Computed values

* ordered RbTa0.5Nb0.5S3 (Imm2, No. 44): DFT (r2SCAN) (remark: doubtful: the cells may differ in a second way, such as a distortion that only some of them made, so their differences needn't come from the stated change) mean atomic volume 27.5 A^3/atom
* chalcopyrite CuInS2 (I-42d): DFT (r2SCAN) mean atomic volume 21.2 A^3/atom; vs measured: volume 21.22 Å³/atom (diffraction)
* Cd6S5Se (C222, No. 21): Stillinger-Weber (force field) mean atomic volume 25.3 A^3/atom
* LiAlSi2O6 (C222, No. 21): DFT (PBEsol) mean atomic volume 13.2 A^3/atom; vs measured: LiAlSi2O6 (C2/c): volume 9.76 Å³/atom (298 K, diffraction)
* Mg3Rh4Al (P4/mmm, No. 123): optB86b-vdW mean atomic volume 14.4 A^3/atom
* zinc-blende ZnSe (F-43m): DFT (PBEsol) mean atomic volume 22.3 A^3/atom; vs measured: volume 22.76 Å³/atom (diffraction)
* Sc3RuPt2 (P4/mmm, No. 123): r²SCAN+D3(BJ)+SOC mean atomic volume 16.8 A^3/atom
* ordered Sc2In0.5Al0.5 (P-6m2, No. 187): PET-OMat-S (machine-learned potential) mean atomic volume 22.3 A^3/atom
* stannite-type Cu2CdSiTe4, -3% [100] uniaxial strain: DFT (r2SCAN) mean atomic volume 27.8 A^3/atom
* ordered In0.5Ga0.5S0.25Se0.75 (Pm, No. 6), -1% equibiaxial strain in (001): r²SCAN+D3(BJ) mean atomic volume 25.8 A^3/atom
* Pb2CdSn3Se6 (C2/m): PET-MAD-S 1.6 (machine-learned potential) mean atomic volume 27.7 A^3/atom
* ZrHf2SSe5 (P3m1, No. 156): r²SCAN+rVV10 mean atomic volume 24.9 A^3/atom
* NbV3Au4 (I4/mmm, No. 139): DFT (r2SCAN) mean atomic volume 16.4 A^3/atom
* ordered Cs0.5Na0.5CdP (P-3m1, No. 164): TM (remark: doubtful: it relaxed to a cell whose proportions differ from the given one's by over 8%) mean atomic volume 25.3 A^3/atom
* TeBr3 (Cm): HSE06+D3 mean atomic volume 36.8 A^3/atom
* dizirconium silicide (I4/mcm, No. 140): mBEEF mean atomic volume 19.2 A^3/atom; vs measured: volume 19.39 Å³/atom (diffraction)
* KVCl6 (F-43m): PET-MAD-S 1.6 (machine-learned potential) mean atomic volume 28.3 A^3/atom
* WAl (P-6m2, No. 187): DFT (PBEsol) mean atomic volume 15.3 A^3/atom
* trilithium niobate (I4/mmm, No. 139): DFT (r2SCAN) mean atomic volume 8.9 A^3/atom; vs measured: Li3NbO4 (C2/m): volume 9.48 Å³/atom (300 K, diffraction)
* ordered PbSe0.5Te0.5 (Pmm2, No. 25): SCAN mean atomic volume 32.3 A^3/atom
* Cu3SbS4 (P-43m, No. 215): DFT (r2SCAN) mean atomic volume 19.4 A^3/atom; vs measured: Cu3SbS4 (I-42m): volume 19.49 Å³/atom (diffraction)
* Mg2Sn2Se3Te (Cm): PET-OMAD-S (machine-learned potential) mean atomic volume 24.6 A^3/atom
* Pb4HgS2Se3 (R3m, No. 160): DFT (r2SCAN) mean atomic volume 35.3 A^3/atom
* rocksalt lead monoselenide: hybrid DFT (HSE06) mean atomic volume 29.4 A^3/atom; vs measured: volume 28.45 Å³/atom (120 K, diffraction)
* BaSrSi (F-43m, No. 216): DFT (PBEsol) mean atomic volume 38.4 A^3/atom
* fluorite-type mercury difluoride: DFT-LDA mean atomic volume 13.6 A^3/atom; vs measured: volume 14.17 Å³/atom (diffraction)
* SrAu3Zn2 (P6/mmm, No. 191): DFT (PBEsol) mean atomic volume 19.5 A^3/atom
* CsGdO2 (P63/mmc, No. 194): DFT (r2SCAN) mean atomic volume 19.1 A^3/atom
* ZnTlAlSe2STe (P1, No. 1): DFT (r2SCAN) mean atomic volume 27.1 A^3/atom
* TiMo2Al9 (Fmmm): vdW-DF2 mean atomic volume 15.8 A^3/atom
* ordered Cd0.4Zn0.6S0.6Te0.4 (Cm, No. 8): DFT (r2SCAN) mean atomic volume 25.0 A^3/atom
* chalcopyrite CuGaTe2 (I-42d): PET-OMAD-S (machine-learned potential) mean atomic volume 26.9 A^3/atom